Ba3O7Zr2 (I4/mmm) by r²SCAN → volume per atom 16.1 Å³ per atom
FHf12N15Zr4 (P-3m1), without spin polarization by r²SCAN → volume per atom 11.8 Å³ per atom
Fe3Si2Tm (P6/mmm) by r²SCAN → volume per atom 14.0 Å³ per atom
Au6Si3Sr2 (P-62m) by r²SCAN → volume per atom 20.8 Å³ per atom
OsSbTe (P2_1/c) by r²SCAN+rVV10 → volume per atom 22.2 Å³ per atom
BiO9Ta3 (Pnma) by r²SCAN → volume per atom 12.2 Å³ per atom
O4TeZn (P2/c) by r²SCAN → volume per atom 11.2 Å³ per atom
GaH4KO14P4 (P-1) by r²SCAN+rVV10 → volume per atom 11.0 Å³ per atom
LaCu2Ga3 (P6/mmm) by r²SCAN → volume per atom 17.3 Å³ per atom
Al7CoF48Sc8 (R-3) by r²SCAN → volume per atom 13.0 Å³ per atom
rhombohedral Fe7Th2 (R-3m) by r²SCAN → volume per atom 16.0 Å³ per atom; vs measured: Fe7Th2 (P63/mmc): volume = 16.08 Å³/atom (diffraction)
O4SnTi (Cmmm) by r²SCAN+rVV10 → volume per atom 11.2 Å³ per atom
CuGaTe4Zn2 (I-4) by r²SCAN+rVV10 → volume per atom 27.5 Å³ per atom
CrPd23Sb12Te12 (R3) by r²SCAN → volume per atom 21.3 Å³ per atom
La3Sn2Zn2 (Immm) by r²SCAN+rVV10 → volume per atom 28.2 Å³ per atom
CaNbO4 (P2_1/c) by HSE → volume per atom 12.6 Å³ per atom
AsBaRh (P6_3/mmc) by r²SCAN+rVV10 → volume per atom 25.0 Å³ per atom
thulium orthoferrite (Pnma) by r²SCAN+U → volume per atom 11.0 Å³ per atom; vs measured: volume = 11.10 Å³/atom (diffraction)
Cu4FePd15 (P4/mmm) by r²SCAN → volume per atom 14.2 Å³ per atom
Zr2Si (P-62m) by r²SCAN → volume per atom 19.8 Å³ per atom; vs measured: Zr2Si (I4/mcm): volume = 19.39 Å³/atom (diffraction)
CdNbPd6 (P4/mmm) by r²SCAN → volume per atom 15.6 Å³ per atom
A15 niobium-germanium by r²SCAN → volume per atom 17.0 Å³ per atom; vs measured: volume = 17.25 Å³/atom (diffraction)
Bi4Cu4W7O29(SeO3) (P1) by HSE → volume per atom 13.5 Å³ per atom
LaPdO3 (Pnma) by r²SCAN+rVV10 → volume per atom 12.9 Å³ per atom; vs measured: volume = 12.86 Å³/atom (diffraction)
Ga11Nb18V (C2) by GGA-PBEsol → volume per atom 16.5 Å³ per atom
La3RuTl (Pnma) by r²SCAN → volume per atom 32.2 Å³ per atom
BaBiKO6W (F-43m) by r²SCAN+rVV10 → volume per atom 15.2 Å³ per atom
LuTiTaO6 (P21/c) by r²SCAN → volume per atom 11.5 Å³ per atom
InPdSc2 (Fm-3m) by r²SCAN → volume per atom 20.2 Å³ per atom
ytterbium dodecaboride (Fm-3m) by r²SCAN → volume per atom 8.0 Å³ per atom; vs measured: volume = 7.98 Å³/atom (160 K, diffraction)
Th5Ge4Se (Immm) by r²SCAN+rVV10 → volume per atom 27.7 Å³ per atom
trirutile nickel tantalate by r²SCAN → volume per atom 11.3 Å³ per atom; vs measured: volume = 11.33 Å³/atom (diffraction)